First-principles data

At the r2SCAN meta-GGA level, K3Mg2Cl7 (I4/mmm) shows a net magnetic moment of 0.0 μB/atom.

According to r2SCAN meta-GGA, Hf6InN (R-3) has a net magnetic moment of 0.0 μB/atom.

At the r2SCAN+U level, Zn2Mn3O8 (P63mc) shows a net magnetic moment of 0.7 μB/atom.

At the r2SCAN+rVV10 level, In8SbP7 (F-43m) shows a net magnetic moment of 0.0 μB/atom.

According to r2SCAN meta-GGA, Ca3Ni7B2 (P63/mmc) has a net magnetic moment of 0.0 μB/atom.

According to r2SCAN+U+rVV10, Fe11O12 (P-1) has a net magnetic moment of 0.0 μB/atom.

According to r2SCAN meta-GGA, InAsSe (Pnma) has a net magnetic moment of 0.0 μB/atom.

According to HSE06 hybrid DFT, Cd4ZnO5 (Cmc21) has a net magnetic moment of 0.0 μB/atom.

According to r2SCAN meta-GGA, SrNiO3 (Pm-3m) has a net magnetic moment of 0.2 μB/atom.

At the r2SCAN meta-GGA level, TiV3 (P4/nmm) shows a net magnetic moment of 0.0 μB/atom.

According to r2SCAN meta-GGA, Zr6Os7Ga16 (I4mm) has a net magnetic moment of 0.0 μB/atom.

According to r2SCAN meta-GGA, Ti4PdCu (Cmmm) has a net magnetic moment of 0.0 μB/atom.

At the HSE06 hybrid DFT level, Sr2OTe (P4/nmm) shows a net magnetic moment of 0.0 μB/atom.

At the r2SCAN+rVV10 level, NiAs-type cobalt monoarsenide (remark: the magnetic order is undecided) shows a net magnetic moment of 0.0 μB/atom.

At the r2SCAN meta-GGA level, BaIn4 (I4/mmm) shows a net magnetic moment of 0.0 μB/atom.

According to r2SCAN meta-GGA, LiScSiO4 (Pnma) has a net magnetic moment of 0.0 μB/atom.

According to r2SCAN meta-GGA, Ba2CdRuO6 (C2/m) has a net magnetic moment of 0.2 μB/atom.

According to r2SCAN+U, V25O32 (P1) has a net magnetic moment of 0.0 μB/atom.

According to r2SCAN meta-GGA, C15 LaRh2 (Fd-3m) has a net magnetic moment of 0.0 μB/atom.

At the r2SCAN meta-GGA level, Sc2Cr2TiO8 (C2/m) shows a net magnetic moment of 0.0 μB/atom.

According to r2SCAN meta-GGA, Ga4GeS4 (Pa-3) has a net magnetic moment of 0.0 μB/atom.

At the r2SCAN meta-GGA level, AgAsSe (Pnma) shows a net magnetic moment of 0.0 μB/atom.

According to r2SCAN+rVV10, anilite Cu7S4 has a net magnetic moment of 0.0 μB/atom.

According to r2SCAN+U, MgV4O10 (P21) has a net magnetic moment of 0.0 μB/atom.

According to r2SCAN+U, AgCrO4 (P-1) has a net magnetic moment of 0.0 μB/atom.

At the r2SCAN meta-GGA level, Cu2CdGeTe2Se2 (Fmm2) shows a net magnetic moment of 0.0 μB/atom.

According to GGA-PBEsol, HfZrC (C2/m) has a net magnetic moment of 0.0 μB/atom.

At the r2SCAN meta-GGA level, orthorhombic TiNiSi (Pnma) shows a net magnetic moment of 0.0 μB/atom.

At the r2SCAN meta-GGA level, Sr3CdS4 (Pmmm) shows a net magnetic moment of 0.0 μB/atom.

According to r2SCAN+rVV10, LaO(O2) (Cmcm) has a net magnetic moment of 0.0 μB/atom.

According to r2SCAN meta-GGA, LaCrGe3 (P63/mmc) has a net magnetic moment of 0.0 μB/atom. As measured, it has a saturation moment per atom of 0.24 μB (hexagonal, magnetization).

According to r2SCAN meta-GGA, Cs2TaCl6 (Fm-3m) (remark: the magnetic order is undecided) has a net magnetic moment of 0.1 μB/atom.